{"formula": "WC-type NbN", "sg": "P-6m2", "case": "+2% uniaxial strain along [0001], other dimensions held", "xc": "PBEsol", "calculated Eg [eV]": 0.00, "experimental value": "unstrained NbN (Fm-3m): band gap = 0 eV (a metal, no gap)"}
{"formula": "Cd₃Se₂Te₂Zn", "sg": "#35", "case": "+1.5% uniaxial strain along [010]", "xc": "Stillinger-Weber (force field)", "E(ε) − E(0) [meV per atom]": 1.333, "σ (uniaxial, tension positive) [GPa]": 0.959}
{"formula": "AlInN₃Sc", "sg": "#44", "case": "+1.6% uniaxial strain along [001]", "xc": "PBEsol", "orientationally averaged effective hole mass (harmonic average) [m_0]": 0.516, "E(ε) − E(0) [meV per atom]": 2.733, "σ (uniaxial, tension positive) [GPa]": 5.348}
{"formula": "TaNb4CrN6", "sg": "P3m1", "case": "+1.6% uniaxial strain along [11-20]", "xc": "LDA", "density of states within about 0.4 eV of the Fermi energy [states/eV per atom]": 0.314}
{"formula": "ScInGa2O6", "sg": "R3", "xc": "GW (G0W0@PBE)", "calculated Eg [eV]": 4.40}
{"formula": "TiW₇", "sg": "#65", "xc": "r2SCAN", "density of states within about 0.2 eV of the Fermi energy [states/eV per atom]": 0.525}
{"formula": "ZrWMo2N4", "sg": "P-3m1", "case": "-1.5% biaxial strain in the (11-20) plane, other dimensions held", "xc": "PBE", "remark": "doubtful", "E(ε) − E(0) [meV per atom]": 13.11}
{"formula": "LiGaO2", "sg": "P4/mmm", "case": "+0.8% uniaxial strain along [001]", "xc": "LAK", "electron effective mass [m_0]": 0.21}
{"formula": "S₃SbTl₃", "sg": "#160", "xc": "GW (G0W0@PBE)", "calculated Eg [eV]": 1.76, "experimental value": "band gap = 1.48 eV (direct)"}
{"formula": "Cd₂Cl₃P₃Ti₂", "sg": "#12", "case": "at 6 GPa", "xc": "LDA", "calculated Eg [eV]": 0.00}
{"formula": "C₂CuN₂Se₂", "case": "two-dimensional crystal, on the lattice of CuC2N2S2", "xc": "LDA", "work function Φ [eV]": 5.33}
{"formula": "Ag", "sg": "Fm-3m", "xc": "PBE", "remark": "doubtful", "density of states within about 0.2 eV of the Fermi energy [states/eV per atom]": 0.252}
{"formula": "wurtzite lithium fluoride", "case": "+2% biaxial strain in the (0001) plane", "xc": "PBEsol+D3(BJ)", "calculated direct gap Eg,dir [eV]": 7.364, "experimental value": "unstrained LiF (Fm-3m): band gap = 13.6 eV (direct)"}
{"formula": "FeMn", "sg": "#123", "xc": "PBEsol", "remark": "doubtful: a missing or small moment may come from starting with too little spin, or none", "ρ [g cm⁻³]": 9.124, "average nearest-neighbour interatomic distance [angstrom]": 2.425, "unit-cell parameter a [angstrom]": 2.425, "unit-cell parameter c [angstrom]": 3.429, "⟨d⟩ from the Mn site to its 12 NNs [angstrom]": 2.425}
{"formula": "CoNiSi₄", "sg": "#12", "case": "-3% biaxial strain in the (010) plane", "xc": "PET-OMAD-S (machine-learned potential)", "E(ε) − E(0) [meV per atom]": 24.26, "mean in-plane stress σ∥ (positive = tensile) [GPa]": -10.69}
{"formula": "Hf3SiO8", "sg": "C2/m", "xc": "PBEsol", "average volume per atom [Å3/atom]": 11.3}